DFT results

Formula; Space group; Case; Theory; Result; expt.
Sn incorporated in Si(001) at ε = +1% under I exposure with Δμ(I) = 0 eV; -; -; DFT-r2SCAN; "surface-clearing potential -1.14 eV; distance to the nearest boundary in the phase diagram 1 eV"; -
Rh3P2(100) surface; P-4m2, No. 115; -; DFT-r2SCAN; γ_surf 1.61 J/m^2; -
LaNiSi2(131) surface; Cmcm, No. 63; -; DFT-r2SCAN; "adsorption energy of the undissociated CH4 molecule with the r²SCAN meta-GGA -0.22 eV; r2SCAN dissociative adsorption energy of CH4 (adjacent fragments) 0.09 eV"; -
CaRuF6; R-3, No. 148; -; DFT-r2SCAN; "density ρ 3.54 g cm⁻³; decomposition energy (negative if stable) -16 meV/atom; E_coh per atom 4.55 eV atom⁻¹"; -
LiDySe2(10-17) surface; R-3m, No. 166; -; DFT-r2SCAN; γ_surf 0.44 J/m^2; -
AuOF; P2_1/c, No. 14; -; r2SCAN+D4; "sliding energy barrier 12.06 meV Å⁻²; interlayer sliding barrier (at the harder gap if there are two) 12.06 meV Å⁻²"; -
Mg2AlTaO6; R3; (11-20) surface, against: InP; band alignment (HSE06, as a correction to r2SCAN); "ΔEc relative to InP (HSE06) 1.92 eV; valence-band discontinuity ΔEv seen by holes from InP (HSE06 hybrid functional) 2.96 eV; minimum band offset relative to InP (HSE06) 1.92 eV"; -
BaSe; Pm-3m; -; DFT-HSE06; theoretical minimum direct band gap 2.25 eV; BaSe (NaCl type, Fm-3m): smallest direct gap 3.66 eV (single crystal, 2 K, direct gap at X point)
SrBr2; Pnma, No. 62; -; PBEsol, at the excited state's structure; energy gap from the Ce³⁺ 5d level up to the bottom of the conduction band 1.46 eV; -
Ta2NbCl7; I4/m, No. 87; -; r2SCAN+rVV10; "density ρ 5.26 g cm⁻³; decomposition energy (negative if stable) 76 meV/atom; E_coh per atom 4.76 eV atom⁻¹"; -
Sr2(CN2)Cl2; C2/m; -; DFT-r2SCAN; magnetic moment 0.00 μ_B/atom; -
ScAg2Al; Fm-3m, No. 225; -; DFT-PBE; "density ρ 6.62 g cm⁻³; decomposition energy (negative if stable) -18 meV/atom; E_coh per atom 3.49 eV atom⁻¹; density of states at the Fermi energy 0.41 per eV per atom"; -
C15 LaOs2(111) surface; -; -; DFT-PBE; γ_surf 1.30 J/m^2; -
LuGe2; Cmcm; (111) surface; DFT-r2SCAN; γ_surf 0.88 J/m^2; -
PtSi53; F-43m, No. 216; -; DFT-r2SCAN; "rigidity modulus 56 GPa; Young modulus 142 GPa"; -
Ba2PtHg; Fm-3m; (311) surface; DFT-r2SCAN; γ_surf 0.36 J/m^2; -
YPd2Sn; Fm-3m; (110) surface; DFT-r2SCAN; γ_surf 1.05 J/m^2; -
YAgSe2; Pnma, No. 62; -; r2SCAN+rVV10; "density ρ 5.85 g cm⁻³; decomposition energy (negative if stable) 15 meV/atom; E_coh per atom 4.64 eV atom⁻¹"; YAgSe2 (orthorhombic, AgErSe2 type, P212121): density 5.79 g/cm³ (X-ray density)
ZrNi2As; Fm-3m; -; DFT-PBE; ΔEf -0.39 eV atom⁻¹; -
ilmenite-type ZnSnO3; R-3, No. 148; -; DFT-HSE06; theoretical minimum direct band gap 3.48 eV; optical gap 3.7 eV (at an unstated temperature, by optical absorption)
MoS2 (dopant: Nb, doping density: 10^19.5/cm³, growth: 900 °C at anion share 1); -; -; VASP (PBEsol); "log10 of the hole concentration in cm⁻³ 19.04; acceptor ionization energy 0.0980 eV; supersaturation in energy terms -0.742 eV"; -
CeCuAs2; P4/nmm; -; DFT-HSE06; theoretical energy gap 0.00 eV; -
W2P3; C2/m, No. 12; -; DFT-r2SCAN; ΔEf -0.40 eV atom⁻¹; -
O-bridged Si dimer terminated by F (left) and H (right); -; -; Quantum ESPRESSO (PBE, equivalent core); "O 1s core-level shift -0.60 eV; shift in 2p binding energy of the Si atom on the left 2.07 eV; ΔBE(Si 2p, right atom) 1.20 eV"; -
MgPd2Tl(110) surface; Fm-3m, No. 225; -; r2SCAN+rVV10; γ_surf 1.14 J/m^2; -
CdGa2O4 spinel; -; -; DFT-HSE06; theoretical energy gap 3.40 eV; band gap 3.5 eV (powder, diffuse reflectance)
AgAlS2; P3m1, No. 156; -; DFT-HSE06; theoretical minimum direct band gap 2.97 eV; AgAlS2 (I-42d): band gap 3.13 eV (single crystal, room-temperature gap)
K4NaAlO4; Pban, No. 50; -; DFT-r2SCAN; "density ρ 2.60 g cm⁻³; decomposition energy (negative if stable) 7 meV/atom; E_coh per atom 3.84 eV atom⁻¹"; -
high-k/metal gate stack of ZrN over 1.9 nm HfO2 over 0.7 nm SiO2 with 3 N incorporated in the oxygen plane and 4 Ga in the contact plane; -; -; PBEsol interface line-up with HSE06 oxide band edges; EWF 4.91 eV; -
dimethylboron chloride (300 °C); -; -; our DFT code (PBE-D3); "reaction energy (oxide surface) -0.37 eV; log10 of the selectivity ratio in favor of oxide -2.43; log10 of the exposure required to coat the hole, in Pa·s 1.64"; -
Al2GeTe4; R-3m, No. 166; -; r2SCAN+rVV10; "density ρ 4.86 g cm⁻³; decomposition energy (negative if stable) 54 meV/atom; E_coh per atom 3.42 eV atom⁻¹"; -
Na2BaCaAs2; P4/nmm; -; r2SCAN+rVV10; ΔEf -1.01 eV atom⁻¹; -